First-principles data

| formula | symmetry | system | functional | computed Eg [eV] | expt. |
|---|---|---|---|---|---|
| CaNiIn2 | Cmcm | (001) surface, 7.5 Å film | HSEsol | 0.0 | - |
| V3Mo8 | C2/m, monoclinic | - | r²SCAN | 0.0 | - |
| V3W6Cr2 | C2/m | - | r2SCAN+rVV10 | 0.0 | - |
| Sc2ZrN3 | Immm, orthorhombic | (001) surface, 14.3-Å-thick slab | HSE06 | 0.0 | - |
| Hf2CrMn3 | R-3m, rhombohedral | - | PBEsol+DMFT | 0.0 | - |
| La8PdSn2 | - | (001) film, ≈13-Å-thick layer with the outermost La substituted by Lu, indices in the ordered crystal's lattice basis | HSE06 | 0.0 | - |
| monoclinic HfO2 | P21/c | (110) surface, 10.8 Å film | HSE12 | 5.7 | bulk HfO2 (monoclinic, P21/c): band gap = 5.7 eV |
| Sc4InGa | Amm2, orthorhombic | - | HSE06 | 0.0 | - |
| Ag5Cu4 | P31m, trigonal | - | HSE06 | 0.0 | - |
| ZrMnCu4 | F-43m | - | HSEsol | 0.0 | - |
| InSeO3F | P21/m, monoclinic | (010) surface, 10.2-Å-thick slab | HSE06 | 4.2 | - |
| Mg6InBi5 | P-1 | (010) surface, 13.1 Å film | vdW-DF-cx | 0.0 | - |
| SrAgCu | I-4m2 | (100) surface, 4.3 Å film | HSE06 | 0.0 | - |
| Sr2AsI | R-3m, rhombohedral | - | HISS | 2.4 | - |
| TaRh3 | - | (111) film, t ≈ 11 Å, outermost Rh atoms replaced with Pd | HSE06 | 0.0 | - |
| Pd2AgSn2 | P-3m1 | (10-10) surface, 11.8 Å film | LDA | 0.0 | - |
| GdScGe | I4/mmm | - | v2-sregTM | 0.0 | - |
| RuFeIr3 | C2/m, monoclinic | - | HSEsol | 0.0 | - |
| scheelite-type calcium molybdenum oxide | I41/a, tetragonal | - | vdW-DF2 | 3.6 | band gap = 3.87 eV (powder, optical band gap) |
| SrI2 (strontium diiodide) | Pbca, orthorhombic | (010) surface, 7.6-Å-thick slab | PBEsol+D3(BJ) | 3.7 | - |
| Eu2ZnIn3 | Cm, monoclinic | - | HSE06 | 0.0 | - |
| TaWS3Se | Cm | sheet, 3 layers | HSEsol | 0.0 | - |
| ZrZn2Al5 | P-1, triclinic | - | HSE06 | 0.0 | - |
| Zn3Cd3B2P2O14 | P1, triclinic | - | HSE06 | 4.5 | - |
| La3AuZn2 | P4/mmm, tetragonal | - | HISS | 0.0 | - |
| Al (aluminium) | R-3m, rhombohedral | (11-20) surface, 11.4-Å-thick slab | HSE06 | 0.0 | bulk Al (Fm-3m): band gap = 0 eV (a metal, no gap) |
| Sr2CaMg3 | P4/mmm, tetragonal | (110) surface, 8.6-Å-thick slab | r2SCAN+rVV10 | 0.0 | - |
| Sc7Rh2Se2 | - | (010) film, thickness: approx. 14 Å, indexing: ordered cell | PBEsol | 0.0 | - |
| Mg3Ge2 | P43212, tetragonal | - | HSE06 | 0.0 | - |
| KNa2Au3C6 | C2/m, monoclinic | - | LDA | 1.3 | - |
| ScCuSe2 | C2/m, monoclinic | (001) surface, 11.7-Å-thick slab | HSE06 | 1.8 | - |
| Sr8Cd2In2Sn3Si | Fmm2, orthorhombic | - | LDA | 0.0 | - |